Calculated properties

Calculations on CsCl-type TiZn with DFT (r2SCAN) yield a volume of 15 Å³ per atom.
Calculations on Mg2WO5 in Cmcm with DFT (r2SCAN) yield a volume of 12 Å³ per atom.
With DFT (r2SCAN), we obtain for NdTa2O6F in Imma a volume of 14 Å³ per atom.
With r2SCAN+rVV10, we obtain for Sc2PtSn in P2_1/m a volume of 21 Å³ per atom.
With DFT (r2SCAN), we obtain for Mn3CoP4 in Pm a volume of 12 Å³ per atom.
With DFT (r2SCAN), we obtain for Ba2Au17 in R-3m a volume of 20 Å³ per atom.
With r2SCAN+rVV10, we obtain for BeFeTe2 in P-4m2 a volume of 25 Å³ per atom.
Calculations on Mn3Fe3Ga2 in Pmmm with DFT (r2SCAN) yield a volume of 13 Å³ per atom.
Calculations on ordered CuGaTe0.5S1.5 in C2 with r2SCAN+rVV10 yield a volume of 20 Å³ per atom.
With r2SCAN+U, we obtain for Na3FeO3 in P2_1/c a volume of 14 Å³ per atom. In experiments on Na3FeO3 (P21/c), the volume is 13.73 Å³/atom (diffraction).
With r2SCAN+rVV10, we obtain for ordered AgGaTe1.5Se0.5 in C2 a volume of 29 Å³ per atom.
With DFT (r2SCAN), we obtain for MgCoGa in Imma a volume of 15 Å³ per atom.
With DFT (r2SCAN), we obtain for Ta2CrB2 in P4/mbm a volume of 11 Å³ per atom.
With DFT (r2SCAN), we obtain for ScCuSn in P6_3mc a volume of 19 Å³ per atom.
With DFT (r2SCAN), we obtain for Fe4Ni in Fmmm a volume of 12 Å³ per atom.
Calculations on LiSc3Ga4 in I4/mmm with DFT (r2SCAN) yield a volume of 18 Å³ per atom.